First-principles data

crystal, symmetry, theory, remark, result, measured
rhombohedral Ir₃RuO₈, "R3̄, rhombohedral", MACE-MPA-0 (machine-learned potential), -, shear modulus (Hill average) 118.5 GPa; Young's modulus (Hill average) 309.3 GPa; highest zone-centre vibration of the computed cell 558.1 cm⁻¹; energy of mixing from RuO2 and IrO2 in the Pa-3 structure 0.306 meV/atom; Poisson's ratio (Hill average) 0.305; longitudinal speed of sound in a polycrystal 6.200 km/s, -
Zr2TaC2N, P3m1, SevenNet-0 (machine-learned potential), -, shear modulus (Hill average) 118.8 GPa; Young's modulus (Hill average) 309.9 GPa; elastic constant C11 406.6 GPa; elastic constant C12 174.3 GPa; elastic constant C13 199.4 GPa; elastic constant C33 409.6 GPa, -
tetragonal HfRuNiSi₂, "I4̄m2, tetragonal", MACE-MPA-0 (machine-learned potential), -, shear modulus (Hill average) 74.87 GPa; Young's modulus (Hill average) 198.9 GPa; elastic constant C11 262.1 GPa; elastic constant C12 136.5 GPa; elastic constant C13 159.3 GPa; elastic constant C33 315.9 GPa, -
monoclinic Ag₂In₂TeSe₃, "C2, monoclinic", GGA-PBEsol, -, shear modulus (Hill average) 14.27 GPa; Young's modulus (Hill average) 39.15 GPa; highest zone-centre vibration of the computed cell 200.0 cm⁻¹; energy of mixing from AgInTe2 and AgInSe2 in the I-42d structure 6.218 meV/atom; Poisson's ratio (Hill average) 0.372; longitudinal speed of sound in a polycrystal 3.454 km/s, -
AgCd2GaTe4, Pm, GGA-PBEsol, -, shear modulus (Hill average) 13.01 GPa; Young's modulus (Hill average) 35.46 GPa; Poisson's ratio (Hill average) 0.363; longitudinal speed of sound in a polycrystal 3.204 km/s; transverse speed of sound in a polycrystal 1.485 km/s; elastic Debye temperature 156.7 K, -
Ga2In2P3As, Cmm2, PET-OMat-S+D3(BJ) (machine-learned potential), -, shear modulus (Hill average) 35.23 GPa; Young's modulus (Hill average) 90.33 GPa; Poisson's ratio (Hill average) 0.282; Vickers hardness (empirical estimate) 5.319 GPa; longitudinal speed of sound in a polycrystal 4.943 km/s; transverse speed of sound in a polycrystal 2.723 km/s, -
tetragonal Ag₄CuAuV₂Te₈, "I4̄m2, tetragonal", PET-OMat-S (machine-learned potential), -, shear modulus (Hill average) 7.25 GPa; Young's modulus (Hill average) 19.50 GPa; highest zone-centre vibration of the computed cell 264.5 cm⁻¹; energy of mixing from Ag2CuVTe4 and Ag2AuVTe4 in the P-42m structure 1.606 meV/atom; Poisson's ratio (Hill average) 0.344; longitudinal speed of sound in a polycrystal 2.289 km/s, -
triclinic Fe₉Al₈In₄, "P1, triclinic", PET-OMat-S (machine-learned potential), -, shear modulus (Hill average) 58.88 GPa; Young's modulus (Hill average) 150.5 GPa; highest zone-centre vibration of the computed cell 398.6 cm⁻¹; energy of mixing from Fe3Al4 and Fe3In4 in the C2/m structure 40.61 meV/atom; Poisson's ratio (Hill average) 0.278; longitudinal speed of sound in a polycrystal 5.537 km/s, -
tetragonal Sc₂Mn₂CSi₂, "I4/mmm, tetragonal", PET-OMat-S (machine-learned potential), -, shear modulus (Hill average) 86.29 GPa; Young's modulus (Hill average) 216.1 GPa; elastic constant C11 288.0 GPa; elastic constant C12 114.4 GPa; elastic constant C13 58.83 GPa; elastic constant C33 274.9 GPa, -
Ag5Cu2Al7, P-6m2, PET-OMAD-S (machine-learned potential), -, shear modulus (Hill average) 41.55 GPa; Young's modulus (Hill average) 110.9 GPa; elastic constant C11 160.7 GPa; elastic constant C12 87.97 GPa; elastic constant C13 81.50 GPa; elastic constant C33 181.6 GPa, -
monoclinic Au₉Sn, "C2/m, monoclinic", PET-OMat-S (machine-learned potential), -, shear modulus (Hill average) 6.05 GPa; Young's modulus (Hill average) 17.84 GPa; Poisson's ratio (Hill average) 0.474; longitudinal speed of sound in a polycrystal 2.712 km/s; transverse speed of sound in a polycrystal 0.598 km/s; elastic Debye temperature 76.83 K, -
orthorhombic ZrTi₃Ni₈, "Immm, orthorhombic", EAM (force field), doubtful: it relaxed to a cell whose proportions differ from the given one's by over 8%, shear modulus (Hill average) 39.25 GPa; Young's modulus (Hill average) 107.2 GPa; highest zone-centre vibration of the computed cell 305.6 cm⁻¹; energy of mixing from TiNi2 and ZrNi2 in the I4/mmm structure -16.08 meV/atom; Poisson's ratio (Hill average) 0.366; longitudinal speed of sound in a polycrystal 5.017 km/s, -
rhombohedral Cd₄HgS₃Se₂, "R3m, rhombohedral", PET-MAD-S 1.6 (machine-learned potential), -, shear modulus (Hill average) 14.43 GPa; Young's modulus (Hill average) 39.74 GPa; elastic constant C11 78.30 GPa; elastic constant C12 44.29 GPa; elastic constant C13 38.52 GPa; elastic constant C33 83.23 GPa, -
M-YTaO4, C2/c, r²SCAN, -, shear modulus (Hill average) 77.73 GPa; Young's modulus (Hill average) 201.4 GPa; Poisson's ratio (Hill average) 0.295; longitudinal speed of sound in a polycrystal 5.970 km/s; transverse speed of sound in a polycrystal 3.217 km/s; elastic Debye temperature 463.1 K, "YTaO4 (P2/c): Young's modulus 182 GPa (film, nanoindentation)"
ZrSHBr, R3m, PET-OMat-S+D3(BJ) (machine-learned potential), -, shear modulus (Hill average) 25.82 GPa; Young's modulus (Hill average) 64.89 GPa; elastic constant C11 164.2 GPa; elastic constant C12 46.71 GPa; elastic constant C13 6.45 GPa; elastic constant C33 44.93 GPa, -
tetragonal Ti₃Ni₄Bi₄, "I4̄2m, tetragonal", SevenNet-0+D3(BJ) (machine-learned potential), -, shear modulus (Hill average) 30.14 GPa; Young's modulus (Hill average) 83.61 GPa; elastic constant C11 175.2 GPa; elastic constant C12 88.92 GPa; elastic constant C13 94.50 GPa; elastic constant C33 208.9 GPa, -
monoclinic SnSi₂Ge₆C, "Cm, monoclinic", MACE-MPA-0 (machine-learned potential), -, shear modulus (Hill average) 30.19 GPa; Young's modulus (Hill average) 78.59 GPa; highest zone-centre vibration of the computed cell 467.9 cm⁻¹; energy of mixing from SnSi8C and SnGe8C in the Cm structure 13.71 meV/atom; Poisson's ratio (Hill average) 0.301; Vickers hardness (empirical estimate) 4.559 GPa, -
trigonal AuNiBi₂, "P3̄m1, trigonal", SevenNet-l3i5 (machine-learned potential), -, shear modulus (Hill average) 19.23 GPa; Young's modulus (Hill average) 53.42 GPa; elastic constant C11 100.4 GPa; elastic constant C12 69.21 GPa; elastic constant C13 64.64 GPa; elastic constant C33 127.1 GPa, -
Ho2PdZn, P4/mmm, SevenNet-l3i5 (machine-learned potential), -, shear modulus (Hill average) 19.09 GPa; Young's modulus (Hill average) 53.02 GPa; elastic constant C11 111.1 GPa; elastic constant C12 66.01 GPa; elastic constant C13 65.18 GPa; elastic constant C33 100.4 GPa, -
rhombohedral NbMo₆, "R3̄m, rhombohedral", MACE-MPA-0 (machine-learned potential), -, shear modulus (Hill average) 108.4 GPa; Young's modulus (Hill average) 291.1 GPa; elastic constant C11 443.2 GPa; elastic constant C12 227.1 GPa; elastic constant C13 253.5 GPa; elastic constant C33 419.5 GPa, -
orthorhombic HfSc₅Rh₄In₆, "Amm2, orthorhombic", PET-OMat-S (machine-learned potential), -, shear modulus (Hill average) 44.01 GPa; Young's modulus (Hill average) 113.8 GPa; highest zone-centre vibration of the computed cell 251.2 cm⁻¹; energy of mixing from Hf3Rh2In3 and Sc3Rh2In3 in the P-62m structure -5.479 meV/atom; Poisson's ratio (Hill average) 0.293; longitudinal speed of sound in a polycrystal 4.400 km/s, -
tetragonal Ti₂TaNi₂Al₅, "P4/mbm, tetragonal", PET-OMat-S (machine-learned potential), -, shear modulus (Hill average) 70.29 GPa; Young's modulus (Hill average) 179.5 GPa; elastic constant C11 209.9 GPa; elastic constant C12 90.45 GPa; elastic constant C13 99.43 GPa; elastic constant C33 209.5 GPa, -
monoclinic TaTiNb₁₆, "C2/m, monoclinic", PET-MAD-S 1.6 (machine-learned potential), -, shear modulus (Hill average) 11.36 GPa; Young's modulus (Hill average) 32.95 GPa; highest zone-centre vibration of the computed cell 186.5 cm⁻¹; energy of mixing from TaNb8 and TiNb8 in the I4/mmm structure -1.615 meV/atom; Poisson's ratio (Hill average) 0.450; longitudinal speed of sound in a polycrystal 3.793 km/s, -
LuScPd2, Immm, PET-OMAD-S (machine-learned potential), -, shear modulus (Hill average) 31.49 GPa; Young's modulus (Hill average) 86.04 GPa; Poisson's ratio (Hill average) 0.366; longitudinal speed of sound in a polycrystal 3.921 km/s; transverse speed of sound in a polycrystal 1.803 km/s; elastic Debye temperature 228.5 K, -